Calculated properties

tungsten triselenide [P-421m]; r2SCAN+D3(BJ); length of lattice vector a: 12.10 Å; c-axis lattice parameter: 3.883 Å; mass density: 4.919 g/cm^3; nearest-neighbor distance averaged over all atoms: 2.293 Å; minimum distance from W to any other atom: 2.248 Å
chalcopyrite copper gallium selenide; GGA-PBE; length of lattice vector a: 5.688 Å; c-axis lattice parameter: 11.29 Å; mass density: 5.296 g/cm^3; nearest-neighbor distance averaged over all atoms: 2.446 Å [observed: a = 5.6 Å (experimental value quoted from Hahn et al.), density 5.56 g/cm³ (chalcopyrite)]
GeSi2 [I-4m2]; GGA-PBE; length of lattice vector a: 3.930 Å; c-axis lattice parameter: 16.62 Å; mass density: 3.332 g/cm^3; nearest-neighbor distance averaged over all atoms: 2.397 Å; d_min(Si–first shell): 2.380 Å; maximum distance from Si to its first-shell neighbors: 2.418 Å
Fe4S3Te [P4mm], biaxially strained by +1% in the (001) plane; PBE+D3(BJ); length of lattice vector a: 3.651 Å; c-axis lattice parameter: 10.07 Å; mass density: 5.532 g/cm^3; nearest-neighbor distance averaged over all atoms: 2.195 Å; d_min(Te–first shell): 2.471 Å; maximum distance from Te to its first-shell neighbors: 2.471 Å
LiLaW2O8 [I-4]; GGA-PBEsol; length of lattice vector a: 5.297 Å; c-axis lattice parameter: 11.26 Å; mass density: 6.745 g/cm^3; nearest-neighbor distance averaged over all atoms: 1.907 Å
Ti2CuAl [Cmmm], pressure: 6 GPa; r2SCAN meta-GGA; length of lattice vector a: 5.319 Å; lattice constant b: 7.631 Å; c-axis lattice parameter: 2.847 Å; mass density: 5.354 g/cm^3; nearest-neighbor distance averaged over all atoms: 2.659 Å; d_min(Cu–first shell): 2.659 Å
Mn4N [Pm-3m], +1.2% biaxial strain in the (111) plane; GGA-PBEsol; length of lattice vector a: 3.704 Å; mass density: 7.638 g/cm^3; nearest-neighbor distance averaged over all atoms: 2.002 Å; d_min(Mn–first shell): 1.852 Å; maximum distance from Mn to its first-shell neighbors: 2.637 Å; ε⊥ (normal to the (111) plane): -0.850 % [observed: unstrained Mn4N (Pm-3m): a = 3.865 Å (powder, X-ray diffraction), density 6.789 g/cm³ (X-ray density)]
SnHgTeSe, 2D slab, uniaxial strain εyy = -1.5%, y in-plane and ⊥ shortest lattice vector; GGA-PBE; length of lattice vector a: 5.956 Å; lattice constant b: 5.899 Å; nearest-neighbor distance averaged over all atoms: 2.918 Å; height difference Δz between the highest and lowest atoms: 3.734 Å; d_min(Se–first shell): 2.718 Å; maximum distance from Se to its first-shell neighbors: 2.999 Å
Fe2Ni4GeSi [P4/mmm], biaxially strained by -1% in the (001) plane; DFT-LDA; length of lattice vector a: 3.466 Å; c-axis lattice parameter: 7.022 Å; mass density: 8.804 g/cm^3; nearest-neighbor distance averaged over all atoms: 2.440 Å; d_min(Fe–first shell): 2.437 Å; maximum distance from Fe to its first-shell neighbors: 2.497 Å
YFe8CoGe2 [I41/amd]; GGA-PBE; length of lattice vector a: 10.10 Å; c-axis lattice parameter: 6.297 Å
NdNiPdAl3 [P63/mmc], biaxially strained by -1% in the (0001) plane; GGA-PBEsol; length of lattice vector a: 5.303 Å; c-axis lattice parameter: 8.206 Å; mass density: 6.487 g/cm^3; nearest-neighbor distance averaged over all atoms: 2.643 Å; d_min(Ni–first shell): 2.560 Å; maximum distance from Ni to its first-shell neighbors: 2.560 Å
demicheleite-(Cl) (bismuth sulfide chloride); PBE+D3(BJ); length of lattice vector a: 7.780 Å; lattice constant b: 3.987 Å; c-axis lattice parameter: 9.779 Å; mass density: 6.054 g/cm^3; nearest-neighbor distance averaged over all atoms: 2.730 Å; d_min(S–first shell): 2.634 Å [observed: a = 7.751, b = 3.995, c = 9.992 Å (diffraction, on the paper's own axes), density 6.04 g/cm³ (298 K, X-ray)]